## AuAgPb3 (space group C2), -1.5% uniaxial strain along [001]
PET-MAD-S 1.6 (machine-learned potential) results
volume: 26.6 Å³ per atom

## CdIn₂Te₄ (space group Ama2)
PET-MAD-S 1.6 (machine-learned potential) results
volume: 36.3 Å³ per atom
measured: CdIn2Te4 (I-4): volume = 34.10 Å³/atom (diffraction)

## CsCl-type LaHg (space group Pm3̄m)
PBEsol+D3(BJ) results
volume: 27.1 Å³ per atom
measured: volume = 28.25 Å³/atom (diffraction)

## Heusler LiAg2In (space group Fm-3m)
MACE-MPA-0 (machine-learned potential) results
volume: 18.3 Å³ per atom
measured: volume = 17.72 Å³/atom (diffraction)

## ordered Zr₀.₂₅Ti₀.₇₅Si (space group Pm)
DFT-PBE results
volume: 15.7 Å³ per atom

## Y2ScInN4 (space group P2/m)
DFT-PBEsol results
volume: 13.1 Å³ per atom

## zinc-blende Sn₀.₅Ge₀.₅
GFN1-xTB (tight binding) results
volume: 28.3 Å³ per atom

## Nd₂Cr₁₇C₃ (space group R3̄m)
DFT-PBE results
volume: 12.8 Å³ per atom